Simulation summary

IrCo2Pt intermetallic (No. 12) was studied in GGA-PBEsol, where its shortest Pt–neighbor distance in the first coordination shell equals 2.624 Å and its first-shell Pt bond distance (max.) equals 2.654 Å.
Within GGA-PBEsol, antiperovskite Ca3SnO (No. 221) ((001) in-plane biaxial strain of -1.5%) is found to have a volume per atom of 21.4 A^3/atom. Experiment gives unstrained Ca3SnO (Pm-3m) a volume of 22.59 Å³/atom (diffraction).
Within SevenNet-l3i5 (machine-learned potential), the chromium cobalt telluride CrCoTe2 (No. 164) is found to have a lowest optical phonon frequency at Γ (imaginary shown as negative) of -55.09 1/cm.
Within HSE06@PBE, the silver sodium bromide AgNaBr2 (No. 166) is found to have a theoretical energy band gap of 3.45 eV.
Within r²SCAN, B4N3As (Cm) is found to have an average As-site bond length (4 nearest neighbors) of 1.912 Å.
Cd3SeTe2 (No. 5) ((001) in-plane biaxial strain of -1.5%) was studied in bond-order (force field) (remark: doubtful: it relaxed to a cell whose proportions differ from the given one's by over 8%), where its strain energy E_s equals 1.656 meV atom⁻¹ and its average in-plane stress (tensile positive) equals -0.689 GPa.
Within GGA-PBEsol, the yttrium zinc silicide YZn2Si2 (No. 164) is found to have an E_form of -0.31 eV atom⁻¹.
Within r²SCAN, CoNiGeSi (No. 25) ((100) in-plane biaxial strain of -2%) is found to have a mean Fermi velocity ⟨v_F⟩ of 3.180 10⁵ m/s, a strain energy E_s of 4.821 meV atom⁻¹ and an average in-plane stress (tensile positive) of -3.178 GPa.
the strontium hafnium lead oxide Sr2HfPbO6 (No. 225) was studied in GGA-PBE, where its theoretical direct band gap equals 2.418 eV.
HfGeTi2S8 (No. 25) was studied in r2SCAN+rVV10, where its E_form equals -1.23 eV atom⁻¹.
Hf2VS6 (C2/m) (+3.6% biaxial strain in the (010) plane) was studied in PBE+D3(BJ), where its first-shell V bond distance (max.) equals 2.431 Å and its out-of-plane strain ε_⊥ for the (010) orientation equals -0.742 %.
ordered Cd0.6Hg0.2Zn0.2Te (No. 8) was studied in MACE-MPA-0 (machine-learned potential), where its volume per atom equals 35.3 A^3/atom.
the tin copper sulfide SnCuS2 (No. 99) was studied in rev-vdW-DF2, where its D_calc equals 5.072 g cm⁻³, its mean nearest-neighbor separation equals 2.448 Å, its lattice parameter a equals 4.660 Å, its c-axis length equals 3.714 Å and its average Cu-site bond length (4 nearest neighbors) equals 2.334 Å.
Within HSE, the scandium bismuth aluminum oxide ScBiAl2O6 (No. 146) is found to have a theoretical direct band gap of 4.307 eV.
A 2D slab of molybdenum oxide MoO3 (+1% in-plane biaxial strain) was studied in GGA-PBE, where its E_vac − E_VBM equals 8.55 eV.
Within WC, the zirconium platinum silicide ZrPtSi4 (No. 38) (P = 12 GPa) is found to have a theoretical energy band gap of 0.00 eV.